DFT results

According to DD-RSH-CAM, ilmenite-type calcium metastannate has a calculated largest energy gap near the Fermi level of 6.149 eV and a calculated E_LUMO − E_HOMO of 6.149 eV. In the lab, it shows a band gap of 4.4 eV (powder, optical absorption).
According to r2SCAN, a hafnium atom occupying a vanadium lattice site (Hf_V) in high-pressure delta-vanadia (1/8 substitution) has a lattice parameter a of 12.16 angstrom, a b-axis lattice constant of 4.675 angstrom, a c of 5.415 angstrom, a mean dopant-site bond length (CN = 3) of 2.009 angstrom and a volume change per atom of 4.901 %.
According to MACE-MPA-0 (machine-learned potential), a neutral copper vacancy defect (v_Cu) (next to 4 Cu, 2 Ge and 6 Zn) in Cu6Zn5Ge [P2/m] (24-atom supercell, referenced to the pure elements) has a formation energy of 0.3 eV.
At the HSE06 level, La2InGaO6 [C2/m] (remark: doubtful: the cell and its end members may not have kept one structure) shows a LaInO3–LaGaO3 mixing energy (Imma endmembers as reference) of 14.67 meV atom⁻¹.
According to r2SCAN, PtCo3 [Fmmm] has a net magnetization of 1.6 μB/atom.
At the SevenNet-0 (machine-learned potential) level, a (1 1 0)-oriented MgPt5Zn4 surface [P4/mmm] (8.1 Å thick) shows a surface energy σ of 1.2 J m-2.
According to LDA, ThCr2Si2-type NpFe2Ge2 has an atomic volume of 15 Å3/atom.
According to vdW-DF-cx, a (0 0 1)-oriented Ta2MoGe2Si4 surface [C2] (19.8 Å thick) has a near-Fermi-level density of states (DOS, window half-width ≈ 0.2 eV) of 0.498 states/eV per atom.